DFT results

Cd4S2SeTe (Cm), -3% biaxial strain in the (001) plane, other dimensions held by HSE06@PBE => calculated E$_{g}$ (direct) 1.239 eV
Ge$_{3}$Si$_{3}$N$_{8}$ (No. 6), +1% axial strain along [100] at fixed cross-section by HSE06@PBE => calculated E$_{g}$ (direct) 4.546 eV
rock-salt NaBr (Fm-3m), +3% uniaxial strain along [001] by GW (G₀W₀@PBE) => calculated E$_{g}$ (direct) 6.358 eV [lab value: unstrained NaBr (Fm-3m): band gap 7.1 eV]
HInO$_{2}$ (No. 31) by HSE06@PBE => calculated E$_{g}$ (direct) 3.787 eV [lab value: optical gap 3.7 eV (at an unstated temperature, by diffuse reflectance, on a powder)]
CeOSe (No. 216), fixed CeOS cell by r2SCAN+D3(BJ) => calculated E$_{g}$ (direct) 1.414 eV
GeSn$_{2}$ZnO$_{4}$ (No. 44), at a pressure of 3 GPa by HSE06@PBE => calculated E$_{g}$ (direct) 2.056 eV
SnSi$_{2}$Ge$_{3}$ (No. 119), +0.75% biaxial strain parallel to (001) by PBE0 => calculated E$_{g}$ (direct) 1.433 eV
WMo$_{3}$Te$_{8}$ (No. 187) by optB88-vdW => calculated E$_{g}$ (direct) 0.807 eV